First-principles data

Within PBEsol, CaCrSe4 [I41/amd] is found to have an enthalpy of formation of -0.61 eV/atom.

Within PBEsol, Nb2Ru3Ta [P4/mmm, No. 123] is found to have an enthalpy of formation of -0.23 eV/atom.

Within PBE, C [Fd-3m] is found to have an average volume per atom of 5.7 Å^3/atom. Measurements on it find a volume of 5.67 Å³/atom (323 K, diffraction).

Au3Pb [Pm-3m] was studied in EAM (force field), where its average volume per atom equals 20.1 Å^3/atom.

Within LDA, GeIr2Si [Fm-3m, No. 225] is found to have an average volume per atom of 13.5 Å^3/atom.

Within r2SCAN, hcp Zn [P63/mmc] is found to have an average volume per atom of 14.6 Å^3/atom. Experimentally, Zn (P63/mmc) has a volume of 15.21 Å³/atom (diffraction).

Within r2SCAN, N2SiTi [R-3m, No. 166] is found to have an electronic density of states near the Fermi level (within about 0.2 eV) of 0.155 states/eV per atom and a mean Fermi speed of 4.006 10⁵ m/s.

Al2CuPt [P2/m, No. 10] was studied in PBE, where its speed of sound (shear waves, polycrystal) equals 2.446 km s⁻¹ and its Debye temperature from elastic wave velocities equals 336.0 K.

Within PET-OMAD-S (machine-learned potential), L12 HfAl3 [Pm-3m] is found to have a bulk modulus K of 106 GPa.

Within LDA, tantalum phosphide (TaP) [P-6m2, No. 187] is found to have an electronic density of states near the Fermi level (within about 0.2 eV) of 0.147 states/eV per atom.

C2TaTi [P4/mmm, No. 123] was studied in PBE, where its electronic density of states near the Fermi level (within about 0.2 eV) equals 0.293 states/eV per atom and its mean Fermi speed equals 7.013 10⁵ m/s.

Within PBEsol, AsB2N [P-4m2, No. 115] is found to have a C44 of 197.6 GPa, a Poisson's ratio νH in the Hill approximation of 0.171, a Vickers hardness (empirical model) of 26.24 GPa, a longitudinal sound velocity vl (polycrystalline) of 9.504 km s⁻¹, a speed of sound (shear waves, polycrystal) of 5.989 km s⁻¹ and a Debye temperature from elastic wave velocities of 927.5 K.

Within GW (G0W0 from PBE), zinc-blende ZnS [F-43m] (-1% biaxial strain in the (001) plane) is found to have a computed lowest direct bandgap of 3.394 eV. Experiment gives unstrained ZnS (zincblende, F-43m) a band gap of 3.7 eV (300 K).

Within PBE, Al2InN3 [P3m1, No. 156] ((0001) plane strained biaxially by +3%) is found to have a computed energy gap of 1.27 eV.

Within PBEsol, Ca3NSb [Pm-3m] (-1.6% uniaxial strain along [001]) is found to have a longitudinal sound velocity vl (polycrystalline) of 5.973 km s⁻¹, a speed of sound (shear waves, polycrystal) of 3.759 km s⁻¹ and a Debye temperature from elastic wave velocities of 440.1 K.

Within PBE+D3(BJ), GeSiC2 [P-6m2] (-3% uniaxial strain along [1-100]) (remark: doubtful) is found to have a cell length c of 6.660 Å.

Within PBEsol, L12 Pt3Sn [Pm-3m, No. 221] (pressure: 9 GPa) is found to have a bulk modulus K of 278 GPa.

Within PET-OMAD-S (machine-learned potential), L12 Ir3Nb is found to have a Hill shear modulus of 191.2 GPa, a VRH Young's modulus of 474.3 GPa, a C11 of 493.6 GPa, a C12 of 209.5 GPa, a C44 of 233.4 GPa and a Poisson's ratio νH in the Hill approximation of 0.240.

LiBPbO4 [I-4] was studied in PBEsol, where its mass density equals 5.856 g/cm^3, its mean nearest-neighbour (NN) spacing equals 1.633 Å, its cell parameter a equals 4.832 Å, its cell length c equals 7.020 Å and its mean bond length between the Pb site and its 4 nearest neighbours equals 2.096 Å.

GaN2Y [P-4m2, No. 115] was studied in PBEsol, where its mass density equals 5.367 g/cm^3, its mean nearest-neighbour (NN) spacing equals 2.064 Å, its cell parameter a equals 3.457 Å, its cell length c equals 4.833 Å and its mean bond length between the Y site and its 4 nearest neighbours equals 2.212 Å.

Within r2SCAN, C15 LaRh2 is found to have a room-temperature resistivity of 28.7 μΩ·cm.

TiTaSi2 [P4/mmm] (on the lattice of TiTaAl2) was studied in r2SCAN, where its mean nearest-neighbour (NN) spacing equals 2.822 Å and its mean bond length between the Si site and its 12 nearest neighbours equals 2.848 Å.

Within PBEsol, rutile magnesium fluoride [P4_2/mnm, No. 136] (pressure: 6 GPa) is found to have a Hill shear modulus of 45.29 GPa, a VRH Young's modulus of 121.5 GPa, a C11 of 152.7 GPa, a C12 of 134.9 GPa and a C13 of 86.51 GPa. In experiments on MgF2 (P42/mnm) at ambient pressure, the Young's modulus is 114.37 GPa (polycrystal, hot-pressed), the C11 is 138 GPa (single crystal) and the C13 is 63.5 GPa (298 K, ultrasonic pulse superposition). In experiments on MgF2 (rutile, P42/mnm) at ambient pressure, the shear modulus is 54.31 GPa (single crystal, 298 K, Hill average from single-crystal constants, ultrasonic pulse). In experiments on MgF2 (tetragonal, P42/mnm) at ambient pressure, the C12 is 87 GPa (single crystal, 298 K).

Within PBEsol, thortveitite (scandium disilicate) [C2/m, No. 12] is found to have a Hill shear modulus of 72.49 GPa, a VRH Young's modulus of 190.0 GPa, a Poisson's ratio νH in the Hill approximation of 0.311, a longitudinal sound velocity vl (polycrystalline) of 8.829 km s⁻¹ and a speed of sound (shear waves, polycrystal) of 4.626 km s⁻¹. Measurements on it find a Young's modulus of 229 GPa (beta (type C), ceramic, 300 K, nanoindentation).

Nowotny–Juza lithium zinc arsenide was studied in GW (G0W0 from PBE), where its computed energy gap equals 1.43 eV. As measured, it has a band gap of 1.51 eV.

Ta2HfC3 [I4/mmm] was studied in MACE-MPA-0 (machine-learned potential), where its Hill shear modulus equals 231.0 GPa, its VRH Young's modulus equals 566.0 GPa, its C11 equals 645.6 GPa, its C12 equals 230.8 GPa, its C13 equals 155.7 GPa and its C33 equals 713.9 GPa.

TiMoN [P3m1] was studied in PBE, where its average volume per atom equals 12.3 Å^3/atom.

BInPSb [R3m, No. 160] ((0001) plane strained biaxially by +1.5%) was studied in vdW-DF-C09, where its average volume per atom equals 22.7 Å^3/atom.

Within r2SCAN, K4ZnAs2 [R-3m] (at 1 GPa) is found to have an average volume per atom of 34.5 Å^3/atom. Experiment gives K4ZnAs2 (R-3m) at ambient pressure a volume of 36.67 Å³/atom (293 K, diffraction).

Within optB88-vdW, Ta [Im-3m] (at 1.5 GPa) is found to have an average volume per atom of 18.0 Å^3/atom. When Ta (Im-3m) at ambient pressure is measured, the volume is 18.01 Å³/atom (diffraction).

Within HSE06, 1T-tin disulfide (pressure: 1.5 GPa) is found to have a computed energy gap of 1.89 eV. Experimentally, SnS2 (P-3m1) at ambient pressure has a band gap of 2.28 eV (single crystal, XPS and inverse photoemission).

LaZn [Pm-3m, No. 221] ((110) plane strained biaxially by -1.5%, remaining dimensions unchanged) was studied in PET-OMat-S (machine-learned potential) (remark: without LO-TO splitting), where its highest optical phonon frequency at Γ equals 124 cm^-1.